DFT results

Cs$_{2}$BaSn$_{2}$Te$_{4}$ (space group C2/m, no. 12), neutral barium self-interstitial, 27-atom cell by sX-LDA → theoretical maximum bandgap in the neighbourhood of the Fermi energy 0.916 eV, theoretical occupied-unoccupied gap 0.916 eV
PbSnSSe (space group P21/m), neutral S-on-Pb antisite, 32-atom cell by B3PW91 → theoretical maximum bandgap in the neighbourhood of the Fermi energy 0.723 eV, theoretical occupied-unoccupied gap 0.476 eV
chalcopyrite CuBSe2 (space group I-42d) by optB86b-vdW → theoretical maximum bandgap in the neighbourhood of the Fermi energy 1.470 eV, theoretical occupied-unoccupied gap 1.470 eV
MgH4O2At2 (space group C2/m) by CAM-B3LYP → theoretical maximum bandgap in the neighbourhood of the Fermi energy 6.336 eV, theoretical occupied-unoccupied gap 6.336 eV
SnGe$_{2}$STe$_{2}$ (space group P3m1, no. 156), lead-for-germanium substitution (next to 3 S and 3 Te), 1 in 8 by LDA → theoretical maximum bandgap in the neighbourhood of the Fermi energy 0.547 eV, theoretical occupied-unoccupied gap 0.547 eV
Mg$_{2}$AgInS$_{4}$ (space group Cm, no. 8), neutral sulfur monovacancy (next to 1 Ag, 2 In and 1 Mg), 32-atom cell by DD-r²SCANH → theoretical maximum bandgap in the neighbourhood of the Fermi energy 1.675 eV, theoretical occupied-unoccupied gap 1.675 eV
tetragonal BaTiO3 (space group P4mm), Hf substituting for Ti, 25% Hf by HSE06 → theoretical maximum bandgap in the neighbourhood of the Fermi energy 3.608 eV, theoretical occupied-unoccupied gap 3.608 eV [experiment: BaTiO3 (P4mm): band gap 3.3 eV (n-type)]
CsKMgPb (space group P2$_{1}$/m, no. 11) by mTASK → theoretical maximum bandgap in the neighbourhood of the Fermi energy 0.853 eV, theoretical occupied-unoccupied gap 0.853 eV
Bi$_{4}$Fe$_{8}$SO$_{17}$ (space group Pm, no. 6) by r2SCAN (remark: not the ground state) → theoretical maximum bandgap in the neighbourhood of the Fermi energy 0.636 eV, theoretical occupied-unoccupied gap 0.636 eV
lithium metaniobate (space group Pm, no. 6) by revM06 → theoretical maximum bandgap in the neighbourhood of the Fermi energy 5.488 eV, theoretical occupied-unoccupied gap 5.488 eV [experiment: LiNbO3 (phase not stated): band gap 4.19 eV (6 K, indirect, optical absorption)]
chalcopyrite magnesium germanium diphosphide by HISS → theoretical maximum bandgap in the neighbourhood of the Fermi energy 2.354 eV, theoretical occupied-unoccupied gap 2.354 eV [experiment: MgGeP2 (sphalerite, F-43m): band gap 2.0 eV]
Al$_{2}$BP$_{3}$ (space group Cm, no. 8), cadmium-for-aluminum substitution (site 1 of 4), 1 in 24 by HSE06 → theoretical maximum bandgap in the neighbourhood of the Fermi energy 1.320 eV, theoretical occupied-unoccupied gap 0.000 eV
Cd$_{5}$CuZnSTe$_{6}$ (space group P1, no. 1), close pair by mBEEF → theoretical maximum bandgap in the neighbourhood of the Fermi energy 0.976 eV, theoretical occupied-unoccupied gap 0.000 eV
AlB$_{3}$N$_{4}$ (space group R3m, no. 160), arsenic-for-nitrogen substitution (site 2 of 4), 6.25% As by HSEsol → theoretical maximum bandgap in the neighbourhood of the Fermi energy 2.596 eV, theoretical occupied-unoccupied gap 2.596 eV
lutetium disilicate (space group P4$_{1}$2$_{1}$2, no. 92), neutral oxygen monovacancy (site 3 of 4), 44-atom cell by rev-vdW-DF2 → theoretical maximum bandgap in the neighbourhood of the Fermi energy 4.403 eV, theoretical occupied-unoccupied gap 4.403 eV [experiment: undoped Lu2Si2O7 (C2/m): optical gap 7.15 eV (10 K, exciton peak in synchrotron VUV luminescence excitation)]
TiSi2C3 (space group Cm), Al substituting for Si (site 1 of 4), 1 in 16 by HSE06 → theoretical maximum bandgap in the neighbourhood of the Fermi energy 1.334 eV, theoretical occupied-unoccupied gap 0.784 eV, net spin magnetization integrated over the cell 1 μ_B, largest local magnetic moment (spin contribution) 0.283 μ_B